First-principles data

HSE run on lithium strontium oxide Li2SrO2 (space group Pnma) finished: calculated band-gap energy = 5.75 eV
r²SCAN+rVV10 run on KSnP (space group P63mc), (10-10) surface finished: workfunction = 3.05 eV
r²SCAN run on CaMgSi (calcium magnesium silicide) (space group Pnma) finished: calculated band-gap energy = 0.16 eV [measured: band gap = 0.26 eV (photoemission)]
VASP (PBEsol with hybrid band edges) run on 4H-SiC sample with 10^18.3 aluminum impurity atoms per cubic centimeter, grown at an anion share of 1 and a temperature of 1700 °C finished: log10 of the hole concentration in cm⁻³ = 16.09, log₁₀ of the charge carried by compensating defects in e per cm³ = 13.82, log10 dopant solubility [cm^-3] = 19.64, dopant chemical potential relative to saturation = -0.941 eV
Our DFT code (PBEsol) run on Si: silicon with 1 B and 1 C added, in charge state +1, structure 13d4e5 finished: ΔE vs. initial structure = -1.94 eV
r²SCAN run on intermetallic LaTa7W2 (space group P4/nmm) finished: magnetization M = 0.00 Bohr magnetons per atom
RPBE run on intermetallic TbCo2In (001) surface (space group Pmma) finished: CH3 adsorption energy (RPBE) = 0.83 eV, energy of carbon adsorption with the revised Perdew–Burke–Ernzerhof (RPBE) functional = 3.02 eV, energy of adsorption of C minus that of CH3 using the Hammer–Hansen–Nørskov revised PBE (RPBE) functional = 2.19 eV
r²SCAN run on UCoGe3 (space group I4mm) finished: ρ_calc = 9.66 g cm⁻³, E_compound − E_competing phases = 16 meV atom⁻¹, cohesive energy = 4.68 eV per atom, DOS at the Fermi level = 0.41 per eV per atom
r²SCAN run on CaPdF4 (space group I4/mcm) finished: heat of formation = -2.82 eV per atom
Our DFT code (r²SCAN) run on Al on As on 2-plane AlP on GaP(110) finished: electron injection barrier = 1.36 eV
r²SCAN run on LiSiBO4 (space group C2221) finished: ρ_calc = 2.78 g cm⁻³, cohesive energy = 6.12 eV per atom
r²SCAN+rVV10 run on lithium neptunium oxide LiNpO4 (space group P21/c), (100) facet finished: semilocal IP = 5.73 eV, electron affinity χ from a semilocal functional = 4.26 eV
RPBE run on τ-Ni23B6 (111) surface finished: energy of carbon adsorption with the revised Perdew–Burke–Ernzerhof (RPBE) functional = 1.25 eV, energy of oxygen adsorption with the revised Perdew–Burke–Ernzerhof (RPBE) functional = 0.11 eV, ΔE_C* − ΔE_O* (RPBE) = 1.14 eV
GGA-PBEsol run on silver indium tin sulfide AgInSn2S6 (space group C2/m) finished: atomic volume = 22.5 Å³/atom
r²SCAN+U ΔSCF, scaled to measurement run on SrAl2S4 (space group I422) finished: estimated position of the lowest-energy 4f–5d absorption of divalent europium = 2.93 eV
r²SCAN+U run on magnesium vanadium oxide MgVO3 (space group Cmcm) finished: calculated smallest direct band-gap energy Eg,dir = 2.53 eV
vdW-DF3-opt2 run on ordered Sn0.5Ge0.5O (space group P-1) finished: ρ_calc = 5.16 g cm⁻³, E_compound − E_competing phases = 35 meV atom⁻¹
r²SCAN run on calcium aluminum silicide CaAl2Si2 (space group P-3m1), (0001) facet finished: surface formation energy = 0.90 J/m²
r²SCAN+rVV10 run on PbGeTe2 (01-12) surface (space group R3m) finished: surface formation energy = 0.44 J/m²
r²SCAN+rVV10 run on intermetallic Ti5Rh4Bi2 (space group I4/mmm) finished: magnetization M = 0.00 Bohr magnetons per atom
r²SCAN+rVV10 run on barium aluminum germanide Ba2AlGe (space group Pmmn) finished: heat of formation = -0.52 eV per atom
VASP (PBE+U) run on MnO/CaO/Mo(100) under 2% compressive strain finished: work function = 2.48 eV, ordering energy ΔE = 13.1 meV, film stress = -9.35 N/m, interfacial work of separation = 1.86 J/m²
HSE06 with charged-cell correction run on niobium-doped MoTe2 with a dopant concentration of 10^19.5 cm⁻³, grown at 800 °C and anion share 0.8 finished: acceptor transition level relative to the VBM = 0.108 eV
GGA-PBE run on B2 ScRh (211) surface (space group Pm-3m) finished: workfunction = 3.42 eV